{"compound": "La3Os2O10", "space_group": "C2/m", "method": "r2SCAN", "shear modulus [GPa]": 57, "Young's modulus [GPa]": 150}
{"compound": "cadmium phosphorus triselenide (Cd2P2Se6)", "space_group": "R-3", "method": "HSE06+D3", "volume [Å³/atom]": 23}
{"compound": "scandium tellurate (Sc2TeO6)", "space_group": "P321", "method": "HSE06", "calculated band gap [eV]": 5.0}
{"compound": "Ba2Mg16In", "space_group": "R3m", "system": "pH: 7", "method": "a Pourbaix diagram (r²SCAN, with tabulated energies of ions and oxides)", "driving force to decompose in water at pH 7 and 0 V [eV per atom]": 4.06, "share of its atoms other than O and H that dissolve or leave as gas at pH 7 and 0 V [%]": 95, "volume of the solids with oxygen that it turns into at pH 7 and 0 V, over its own": 0.1}